Calculated properties

According to r²SCAN, rock-salt ScN (space group Fm-3m) (remark: doubtful: it includes the strain energy of another functional's geometry) has an E_f of -2.22 eV/atom. As measured, it has a formation enthalpy of -1.63 eV/atom (298 K).
According to HSE06, GeS4Sc2 (space group I-4m2) has a calculated electronic band gap of 0.73 eV.
At the r²SCAN level, Sb incorporated on the Sn sublattice (site 2 of 2) in ordered Sn0.2Ge0.2Si0.6 (space group R3m) (1 in 6) shows an a-axis lattice constant of 4.036 angstrom, a unit cell dimension c of 49.59 angstrom, an average distance from the dopant site to its 4 nearest neighbors of 2.582 angstrom and a change in average atomic volume of -0.213 %.
At the PBE level, a substitutional As atom in S (space group P3_221) (1 in 27) shows a calculated maximum bandgap in the neighbourhood of the Fermi energy of 0.854 eV and a calculated HOMO-LUMO gap of 0.768 eV. Experiment gives undoped S (Fddd) a band gap of 2.65 eV (direct).
According to PBE, the neutral Sr vacancy in strontium gallium hydride (SrGa2H2) (space group P-3m1) (30-atom cell) has a density of states N(E) averaged over approximately EF ± 0.4 eV of 0.149 states/eV per atom.
According to r²SCAN, RuCoGeSi (space group P21) has a total magnetic moment per atom of 0.25 μ_B/atom.
According to LDA, the (110) intermetallic IrNi2Cu surface (space group Pmmm) (4.2 Å film) has a density of states N(E) averaged over approximately EF ± 0.2 eV of 1.636 states/eV per atom, an electron spin polarization in an energy window around EF of -16.53 % and a largest local spin magnetic moment μ_spin of 0.473 Bohr magnetons.
At the PBE level, K4Br3Cl (space group Im-3m) shows an average ε∞ of 2.849, a directionally averaged long-wavelength refractive index of 1.688 and a birefringence (ne − no) of 0.000.
At the PBE level, a (001)-oriented film of intermetallic Ru2Al3 (about 7 Å thick, with Ni for the outermost Al) shows an average nearest-neighbor distance ⟨dNN⟩ of 2.527 angstrom, a height difference Δz between the highest and lowest atoms of 5.280 angstrom and a dNN between a substituted site and the rest of the film of 2.503 angstrom.
According to PBE+D4, ordered InTe0.5Se0.5 (space group R3m) (remark: doubtful: the gap is so narrow that the bands may be crossed or inverted) has a calculated direct gap Eg,dir of 0.062 eV.
According to MEAM (force field), L10 CoPt has an atomic volume of 13.5 Å³/atom. When CoPt (P4/mmm) is measured, the volume is 13.34 Å³/atom (diffraction).
At the vdW-DF-cx level, the (001) baddeleyite-type NOTa surface (7.6 Å film) (remark: doubtful: it includes the strain energy of another functional's geometry) shows a surface energy σ of 2.04 J m⁻².